Computed values

Compound  Symmetry  Case  Theory  Remark  Result  expt.
w-BN  P6₃mc, hexagonal  -  PBEsol  -  density 3.501 g/cm³; mean distance to the nearest neighbour 1.560 Å; lattice constant a 2.542 Å; lattice constant c 4.205 Å; shortest distance from B to another atom 1.560 Å  density = 3.48 g/cm³ (wurtzite, 300 K), a = 2.55, c = 4.213 Å (w-BN, 298 K, X-ray structural analysis)
CuMgP  P6₃/mmc, hexagonal  -  PET-OMat-S (machine-learned potential)  -  formation energy -0.4 eV per atom  -
CaHg₂  P6/mmm, hexagonal  -  PET-MAD-S 1.6 (machine-learned potential)  -  volume 25 Å³ per atom  -
BrClPb  P4/nmm, tetragonal  -  r2SCAN  doubtful  lattice constant c 7.445 Å  -
Cs3NaI4  Pm-3m  -  PET-OMAD-S (machine-learned potential)  -  bulk modulus 11 GPa  -
HgSe₂TeZn₂  P3m1, trigonal  -  PBE  -  bulk modulus 47 GPa  -
ordered Mg₃Sb₀.₅As₁.₅  Cm, monoclinic  -  PBEsol  -  longitudinal speed of sound in a polycrystal 4.715 km/s; transverse speed of sound in a polycrystal 2.417 km/s; elastic Debye temperature 286.8 K  -
AlSb  F-43m  +2.25% uniaxial strain along [111]  PBEsol  -  lattice constant a 6.182 Å; density 4.183 g/cm³; mean distance to the nearest neighbour 2.670 Å; shortest distance from Sb to its first shell of neighbours 2.670 Å; longest distance from Sb to its first shell of neighbours 2.697 Å; mean transverse strain -0.483 %  unstrained AlSb (F-43m): density = 4.28 g/cm³; unstrained AlSb (zincblende, F-43m): a = 6.136 Å (298 K)
rocksalt InP  -  -  PBE  -  volume 21 Å³ per atom  InP (F-43m): volume = 25.03 Å³/atom (diffraction)
LiMgPdSb  F-43m  -  PBEsol  -  density of states within about 0.2 eV of the Fermi level 0.136 states/eV per atom; shear modulus (Hill average) 26.89 GPa; Young's modulus (Hill average) 72.62 GPa; elastic constant C11 90.24 GPa; elastic constant C12 76.00 GPa; elastic constant C44 59.73 GPa  -
GeNi₃  Pm3̄m, cubic  constrained to the Ni₃Sn lattice  r2SCAN  doubtful: the average over energy may be far from the value at the Fermi level itself, and can even change the other way  density of states within about 0.2 eV of the Fermi level 0.621 states/eV per atom  -
hcp Cd  -  -  PBEsol  -  lowest optical phonon at the zone centre (negative if imaginary) 36.01 cm⁻¹  -